Computed values

SrGeN$_{2}$ [P4/nmm, tetragonal] was studied in MACE-MPA-0 (machine-learned potential), where its elastic constant C11 equals 135.8 GPa, its elastic constant C12 equals 136.0 GPa, its elastic constant C13 equals 49.97 GPa, its elastic constant C33 equals 209.2 GPa and its elastic constant C44 equals 44.54 GPa. Within PBEsol, Ru [Im-3m] (remark: doubtful: the cell is unstable against strain in DFT) is found to have an elastic constant C11 of 64.30 GPa, an elastic constant C12 of 442.6 GPa and an elastic constant C44 of 191.5 GPa. Within SevenNet-0 (machine-learned potential), In$_{2}$AlN$_{2}$As [P3m1, trigonal] (remark: doubtful: the cell is unstable against strain in DFT) is found to have an elastic constant C11 of 137.4 GPa, an elastic constant C12 of 68.87 GPa, an elastic constant C13 of 36.20 GPa, an elastic constant C33 of 75.34 GPa and an elastic constant C44 of -2.10 GPa. Within PBE, PbTiSb2 [R3m] (remark: doubtful) is found to have an elastic constant C11 of 43.87 GPa, an elastic constant C12 of 35.72 GPa, an elastic constant C13 of 28.79 GPa, an elastic constant C33 of 34.44 GPa and an elastic constant C44 of 0.24 GPa. Within MACE-MPA-0 (machine-learned potential), NbTi2O6 [P-3m1] is found to have an elastic constant C11 of 308.8 GPa, an elastic constant C12 of 147.4 GPa, an elastic constant C13 of 203.3 GPa, an elastic constant C33 of 249.6 GPa and an elastic constant C44 of 129.7 GPa. La$_{2}$Ge [P6$_{3}$/mmc, hexagonal] was studied in SevenNet-0 (machine-learned potential), where its elastic constant C11 equals 48.85 GPa, its elastic constant C12 equals 56.23 GPa, its elastic constant C13 equals 40.58 GPa, its elastic constant C33 equals 62.53 GPa and its elastic constant C44 equals 6.36 GPa. SnCdO2 [P4mm] was studied in LDA (remark: doubtful: the cell is unstable against strain in DFT), where its elastic constant C11 equals 47.30 GPa, its elastic constant C12 equals 79.23 GPa, its elastic constant C13 equals 22.76 GPa, its elastic constant C33 equals 31.16 GPa and its elastic constant C44 equals -19.59 GPa. PtNi4Si5 [P4/mmm] was studied in MACE-MPA-0 (machine-learned potential), where its elastic constant C11 equals 211.8 GPa, its elastic constant C12 equals 171.4 GPa, its elastic constant C13 equals 176.3 GPa, its elastic constant C33 equals 194.5 GPa and its elastic constant C44 equals -184.6 GPa. Within PBE, PbHgSeTe [P3m1, trigonal] is found to have an elastic constant C11 of 41.45 GPa, an elastic constant C12 of 20.33 GPa, an elastic constant C13 of 15.42 GPa, an elastic constant C33 of 30.67 GPa and an elastic constant C44 of -8.14 GPa. Within PET-OMat-S (machine-learned potential), Hg3Sb [Pm-3m] is found to have an elastic constant C11 of 52.11 GPa, an elastic constant C12 of 32.69 GPa and an elastic constant C44 of -11.02 GPa. Within PBE, nickel [Im-3m, cubic] (remark: doubtful: the cell is unstable against strain in DFT) is found to have an elastic constant C11 of 142.1 GPa, an elastic constant C12 of 213.3 GPa and an elastic constant C44 of 152.8 GPa. BiGa$_{2}$N$_{3}$ [P3m1, trigonal] was studied in r2SCAN (remark: doubtful: the cell is unstable against strain in DFT), where its elastic constant C11 equals 59.19 GPa, its elastic constant C12 equals 287.8 GPa, its elastic constant C13 equals 54.37 GPa, its elastic constant C33 equals 182.0 GPa and its elastic constant C44 equals -612.6 GPa. Within LDA, beta-titanium (remark: doubtful: the cell is unstable against strain in DFT) is found to have an elastic constant C11 of 114.5 GPa, an elastic constant C12 of 130.2 GPa and an elastic constant C44 of 38.43 GPa. Experimentally, Pt (Fm-3m) has a C11 of 346.7 GPa (fcc, 298 K), a C12 of 254 GPa (extrapolated to 0 K) and a C44 of 76.5 GPa (single crystal, 300 K). Pt [Fm-3m] was studied in GFN1-xTB (tight binding), where its elastic constant C11 equals 196.9 GPa, its elastic constant C12 equals 189.0 GPa and its elastic constant C44 equals -15.84 GPa. Lu$_{2}$InGaO$_{6}$ [P-3m1, trigonal] was studied in MACE-MPA-0 (machine-learned potential), where its elastic constant C11 equals 217.0 GPa, its elastic constant C12 equals 217.8 GPa, its elastic constant C13 equals 72.30 GPa, its elastic constant C33 equals 195.8 GPa and its elastic constant C44 equals 52.32 GPa. hafnium(II) hydride [Fm-3m, cubic] (at the lattice parameters of TiH$_{2}$) was studied in PET-OMat-S (machine-learned potential), where its elastic constant C11 equals 216.6 GPa, its elastic constant C12 equals 310.3 GPa and its elastic constant C44 equals -24.30 GPa. Within PBEsol, PbHgS$_{2}$ [P-4m2, tetragonal] (remark: doubtful: the cell is unstable against strain in DFT) is found to have an elastic constant C11 of 60.69 GPa, an elastic constant C12 of 35.00 GPa, an elastic constant C13 of 44.95 GPa, an elastic constant C33 of 58.31 GPa and an elastic constant C44 of -35.35 GPa. Within MACE-MPA-0 (machine-learned potential), ZnPbSi [P6$_{3}$/mmc, hexagonal] (remark: doubtful: the cell is unstable against strain in DFT) is found to have an elastic constant C11 of 25.26 GPa, an elastic constant C12 of 87.22 GPa, an elastic constant C13 of 24.69 GPa, an elastic constant C33 of 64.52 GPa and an elastic constant C44 of -3.27 GPa. cubic mercury(II) fluoride was studied in RPBE, where its elastic constant C11 equals 118.4 GPa, its elastic constant C12 equals 48.38 GPa and its elastic constant C44 equals -2.68 GPa. Within PET-MAD-S 1.6 (machine-learned potential), Al4C2Sn [R3m] is found to have an elastic constant C11 of 192.0 GPa, an elastic constant C12 of 82.10 GPa, an elastic constant C13 of 41.78 GPa, an elastic constant C33 of 81.87 GPa and an elastic constant C44 of -280.9 GPa. AuAg2Sn [Fm-3m] was studied in PBE (remark: doubtful: the cell is unstable against strain in DFT), where its elastic constant C11 equals 73.74 GPa, its elastic constant C12 equals 88.63 GPa and its elastic constant C44 equals 31.53 GPa. Within MACE-MPA-0 (machine-learned potential), PbZnTe$_{2}$ [P-4m2, tetragonal] (remark: doubtful: the cell is unstable against strain in DFT) is found to have an elastic constant C11 of 36.40 GPa, an elastic constant C12 of 17.53 GPa, an elastic constant C13 of 29.64 GPa, an elastic constant C33 of 54.18 GPa and an elastic constant C44 of -9.12 GPa. Within SevenNet-l3i5 (machine-learned potential), Pt$_{2}$Bi [P4/nmm, tetragonal] (remark: doubtful: it relaxed to a cell whose proportions differ from the given one's by over 8%) is found to have an elastic constant C11 of 98.83 GPa, an elastic constant C12 of 142.9 GPa, an elastic constant C13 of 125.2 GPa, an elastic constant C33 of 179.5 GPa and an elastic constant C44 of 21.52 GPa. Within PET-MAD-S 1.6 (machine-learned potential), Na4PNBr2 [P3m1] is found to have an elastic constant C11 of 28.72 GPa, an elastic constant C12 of 31.73 GPa, an elastic constant C13 of 13.16 GPa, an elastic constant C33 of 44.58 GPa and an elastic constant C44 of 11.58 GPa.